Simulation summary

Bi3 Sb1 Te6, sheet, +3% equibiaxial in-plane strain
functional: PBE+D3
theoretical E$_g$ (direct): 1.088 eV

MgGeTe3 (space group Pm)
functional: LDA
theoretical E$_g$ (direct): 0.252 eV

Al2 Ga1 In1 O6 (space group R3, #146), +4.5% uniaxial deformation along [1$\bar{1}$00]
functional: r²SCAN
theoretical E$_g$ (direct): 3.508 eV

Cs1 P2 S6 Tl1 (space group Imm2, #44)
functional: HSE
theoretical E$_g$ (direct): 2.726 eV

Al1 Cu2 In1 O4 (space group C2/m, #12)
functional: GGA-PBE
theoretical E$_g$ (direct): 0.867 eV

In1 N3 Sc2 (space group P$\bar{3}$m1, #164)
functional: r²SCAN
theoretical E$_g$ (direct): 1.884 eV

Al2 Ga3 In1 N6 (space group Cm, #8), +2% biaxial (001) strain at constant perpendicular cell length
functional: HSE06@PBE
theoretical E$_g$ (direct): 2.669 eV

Ge1 Si3 (space group R3m, #160), at 1.5 gigapascals
functional: SCAN
theoretical E$_g$ (direct): 1.530 eV

Hf1 O9 Sr3 Ti2 (space group P4/mmm, #123), (100) in-plane biaxial strain of +0.5%
functional: GGA-PBEsol
theoretical E$_g$ (direct): 2.035 eV

disilicon dinitride oxide (space group Cmc2$_1$, #36), +1% biaxial (001) strain at constant perpendicular cell length
functional: rSCAN
theoretical E$_g$ (direct): 5.282 eV

sodium bismuth sulfide (space group R$\bar{3}$m, #166)
functional: HSE
theoretical E$_g$ (direct): 2.266 eV
experiment: NaBiS2 (alloy, Fm-3m): band gap = 1.4 eV (nanostructure, optical absorption)

Al1 In1 N2 (space group Amm2, #38)
functional: HSE06@PBE
theoretical E$_g$ (direct): 1.182 eV
experiment: Al0.5In0.5N (alloy, wurtzite, P63mc): optical gap = 2.56 eV (film, sputtered on sapphire, degenerate n-type 10^20-10^21 cm-3, Burstein-Moss shifted)

B1 Ga1 K2 O4 (space group F$\bar{4}$3m, #216), at 5 gigapascals
functional: r²SCAN
theoretical E$_g$ (direct): 4.469 eV

Cs2 F12 Zn3 Zr1 (space group R$\bar{3}$m, #166), (0001) in-plane biaxial strain of +2.4%
functional: HSE
theoretical E$_g$ (direct): 6.036 eV

wurtzite AlN (space group P63mc)
functional: GW (G0W0@PBE)
theoretical E$_g$ (direct): 5.619 eV
experiment: band gap = 6.2 eV (adamantine, 300 K)

Cs2 I3 Rb1 (space group I4/mmm, #139), -1.5% uniaxial deformation along [001]
functional: HSE06@PBE
theoretical E$_g$ (direct): 4.867 eV

N8 Si3 Zr3 (space group R3, #146), constrained to the Ge$_3$Si$_3$N$_8$ lattice
functional: GGA-PBE
theoretical E$_g$ (direct): 1.737 eV

4H-ZnS (space group P63mc), +0.75% biaxial strain in the (0001) plane
functional: r2SCANh
theoretical E$_g$ (direct): 3.481 eV
experiment: unstrained ZnS (4H, P63mc): band gap = 3.85 eV

Br1 N1 Sn1, sheet
functional: HSE06@PBE
theoretical E$_g$ (direct): 2.296 eV

C4 Si1 Sn3 (space group P$\bar{4}$3m, #215), (001) in-plane biaxial strain of +1.5%
functional: GGA-PBEsol
theoretical E$_g$ (direct): 1.609 eV

Al6 As2 P1 Sb3 (space group P3m1, #156), (0001) in-plane biaxial strain of +1.5%
functional: LDA
theoretical E$_g$ (direct): 0.455 eV

Hf1 Pt1 S4 (space group P3m1, #156), constrained to the HfSnS$_4$ lattice
functional: LDA (VWN)
theoretical E$_g$ (direct): 1.397 eV

Sn2SSe3 (space group P3m1), -0.75% biaxial strain in the (0001) plane
functional: HSE06@PBE
theoretical E$_g$ (direct): 1.527 eV

hafnon (hafnium silicate), +3% shear deformation between [110] and [001]
functional: HSE06@PBE
theoretical E$_g$ (direct): 7.880 eV